Calculated properties

PBEsol run on ordered Hf₀.₅Ti₀.₅RuO₄ (#65) (remark: without LO-TO splitting) finished: ω_max(Γ) = 771 cm⁻¹
PBEsol run on LaNiSiN (P4/nmm) (remark: without LO-TO splitting) finished: ω_max(Γ) = 745 cm⁻¹
HSE03 run on MgYAlSn₂ (#156) (remark: without LO-TO splitting) finished: ω_max(Γ) = 257 cm⁻¹
r²SCAN+rVV10 run on Mo₃SSe₂Te₃ (#156) (remark: without LO-TO splitting) finished: ω_max(Γ) = 362 cm⁻¹
r²SCAN+D3(BJ)-ATM run on LaHfNbO₆ (#163), +0.5% equibiaxial strain in (0001) (remark: without LO-TO splitting) finished: ω_max(Γ) = 719 cm⁻¹
PBEsol run on ZnHfN₂ (#166) (remark: without LO-TO splitting) finished: ω_max(Γ) = 628 cm⁻¹
HSE06 run on LaIrSn₃ (#107) (remark: without LO-TO splitting) finished: ω_max(Γ) = 223 cm⁻¹
HSE06 run on InTaO₄ (#88), using the BiTaO₄ cell parameters (remark: without LO-TO splitting) finished: ω_max(Γ) = 753 cm⁻¹ [measured: unstrained InTaO4 (P2/c): highest zone-centre phonon 829 cm⁻¹ (powder, Raman scattering)]